Simulation summary

Compound & Symmetry & Case & Functional & Remark & Result & observed \\
\hline
NiCuAl & P3m1 & - & EAM (force field) & doubtful: it relaxed to a cell whose proportions differ from the given one's by over 8% & lowest optical-branch frequency at the BZ center (negative for an imaginary mode) 83.75 cm-1 & - \\
rutile SnO2 & P42/mnm & neutral Sn vacancy, 24-atom cell & GGA-PBEsol & - & total magnetization of the cell 3.998 Bohr magnetons; largest single-site spin moment (m$_{max}$) 0.609 Bohr magnetons & - \\
ordered Cd$_{0.5}$Zn$_{0.5}$O & Cmmm, orthorhombic & - & MACE-MPA-0 (machine-learned potential) & - & ΔH$_f$ -1.32 eV atom⁻¹ & - \\
ordered ZnS$_{0.5}$Se$_{0.5}$ & P-4m2, tetragonal & neutral missing zinc atom (V$_\text{Zn}$), referenced to the elemental phases, 32 atoms per supercell, biaxial ε$_∥$ = +3% in (001) & GGA-PBE & - & defect formation energy 3.59 eV & - \\
Zr6CN3 & R3 & neutral N vacancy (site 2 of 3), 30-atom cell & GGA-PBE & - & average outward movement of the atoms coordinating the defect site 0.068 angstrom; maximum atomic displacement in the host lattice 0.079 angstrom & - \\
Au$_3$Al$_2$GaTe$_6$ & Cm, monoclinic & - & GGA-PBEsol & - & average bond length from Ga to its 4 closest atoms 2.766 angstrom; average bond length from Al to its 4 closest atoms 2.703 angstrom & - \\
AlBNP & P-6m2, hexagonal & oxygen-for-nitrogen substitution (O$_\text{N}$), substituted fraction x = 1/12 & r2SCAN+rVV10 & doubtful: it includes the strain energy of another functional's geometry & ΔE$_{sub}$ -3.31 eV & - \\
MoSSe & Cm & sheet, 2 layers & r2SCAN+D3(BJ) & - & calculated energy band gap 1.23 eV & MoSSe (P3m1): band gap 1.96 eV (film, 1 layer, 13 K, scanning tunnelling spectroscopy) \\